| Compound | Symmetry | Case | Method | Result | lab value |
|---|---|---|---|---|---|
| PdPtBi | C2/m | - | r2SCAN meta-GGA | ρλ along the worst axis 12.6 ×10⁻¹⁶ Ω m² | - |
| SbO2 | Pnna | - | HSE06 hybrid DFT | calculated lowest direct bandgap 3.30 eV; calculated band gap in the presence of spin-orbit coupling 3.29 eV; calculated direct band gap with SOC 3.29 eV | SbO2 (Pna21): band gap 3.26 eV (powder, UV-vis absorption at room temperature) |
| Hf4TaIn3 | I4/mmm | - | r2SCAN meta-GGA | mean atomic volume 21.0 Å^3/atom | - |
| TaZnGa2 | P4/mmm | - | r2SCAN meta-GGA | Ta–Ga nearest-neighbor distance 2.77 Å; Zn–Ga nearest-neighbor distance 2.77 Å | - |
| Mn3CoB4 | Pm | - | r2SCAN meta-GGA | heat of formation -0.39 eV atom⁻¹ | - |
| Ba3YInS6 | R-3c | - | r2SCAN+rVV10 | Ba-site Vzz 4.62 ×10²¹ V/m²; η of the EFG at Ba 0.04; magnitude of the Ba quadrupole coupling constant 26.3 MHz; highest nuclear quadrupole resonance frequency of barium 13.2 MHz; Y-site Vzz -6.41 ×10²¹ V/m²; η of the EFG at Y 0.00 | - |
| CrCo2Pd6 | Fmmm | - | r2SCAN meta-GGA | free-carrier plasma frequency 5.43 eV; Fermi velocity vF (rms) 5.00 ×10⁵ m/s; interconnect figure of merit ρλ 9.93 ×10⁻¹⁶ Ω m²; ħω_p,min 5.04 eV; maximum Drude plasma frequency 5.67 eV; ρ0λ along the best axis 8.72 ×10⁻¹⁶ Ω m² | - |
| PbHgI2 | R3m | - | r2SCAN+rVV10 shifted to the HSE06 gap | n(E ⊥ c) at 589 nm 2.73; c-axis refractive index at 589 nm 2.88 | - |
| CaLaNi2 | Amm2 | - | r2SCAN meta-GGA | real part of the dielectric function at 633 nm 0.57; imaginary permittivity ε″ at 633 nm 18 | - |
| SrNi6Zn6 | Immm | - | r2SCAN meta-GGA | PDOS(EF) of strontium 4d orbitals per eV per atom of Sr 0.44; PDOS(EF) of nickel 3d orbitals per eV per atom of Ni 0.65; PDOS(EF) of zinc 3d orbitals per eV per atom of Zn 0.011 | - |
| hexagonal Bi2Ge2Te5 | P-3m1 | - | r2SCAN+rVV10 | electron occupation of the 6s subshell per bismuth atom 2.0; normalized first moment of the occupied Bi 6s projected density of states about the VBM -10.99 eV; electron occupation of the 6p subshell per bismuth atom 2.6; electron occupation of the 4s subshell per germanium atom 1.9; normalized first moment of the occupied Ge 4s projected density of states about the VBM -7.25 eV; electron occupation of the 4p subshell per germanium atom 2.1 | - |
| Y2Pt4GaSn3 | P-4m2 | 119Sn Mössbauer spectrum | r2SCAN meta-GGA | average isomer shift relative to CaSnO3 or SnO2 1.45 mm/s | - |
| BiNbF10 | P-1 | - | r2SCAN+rVV10 | heat of formation -2.66 eV atom⁻¹ | - |
| MnPtO4 | I4_1md | - | HSE06 hybrid DFT | max abs(m) in Mn atomic spheres 2.58 μB | - |
| Sr2Cr(CO3)F5 | P2_1/c | - | HSE06 hybrid DFT | max abs(m) in Cr atomic spheres 2.41 μB | - |
| La2PdAu3Si4 | P-4m2 | - | r2SCAN meta-GGA | wavelength of the reflectance dip 720 nm; R at the reflectance dip 45 % | - |